* RbAlF4 (space group I4/mcm): r2SCAN+rVV10 atomic volume 14.0 Å³ per atom [measured: RbAlF4 (P4/mbm): volume 13.74 Å³/atom (diffraction)]
* manganese rhenium oxide Mn2ReO6 (space group P-31m): DFT-r2SCAN atomic volume 9.9 Å³ per atom
* LuCu3BeS4 (space group Cc): DFT-r2SCAN ρ 5.41 g/cc, formation energy with respect to competing phases 88 meV/atom, cohesive energy of the solid 4.46 eV per atom
* Ti2VO5 (space group Cmcm): r2SCAN+U atomic volume 11.6 Å³ per atom
* MnBr2 (space group Pnnm): r2SCAN+U+rVV10 atomic volume 26.4 Å³ per atom
* RbSrSb (space group P4/nmm): DFT-r2SCAN net spin moment 0.00 μB/atom
* chromium rhenium boride Cr3ReB2 (space group Pma2): DFT-r2SCAN computed E_gap 0.00 eV
* BeInAlTe4 (space group I-4): DFT-HSE06 ΔE_f -0.50 eV per atom
* rubidium lutetium oxide RbLuO2 (space group R-3m): DFT-r2SCAN ρ 7.42 g/cc, formation energy with respect to competing phases -107 meV/atom [measured: density 7.6 g/cm³]
* dolomite-type barium titanium borate (space group R-3): DFT-HSE06 computed E_gap 4.35 eV
* NiAs-type nickel bismuthide (space group P63/mmc): DFT-PBEsol atomic volume 18.9 Å³ per atom
* sodium thallium zinc sulfide NaTlZn2S4 (space group R-3m): DFT-r2SCAN ρ 4.80 g/cc, formation energy with respect to competing phases 42 meV/atom, cohesive energy of the solid 3.04 eV per atom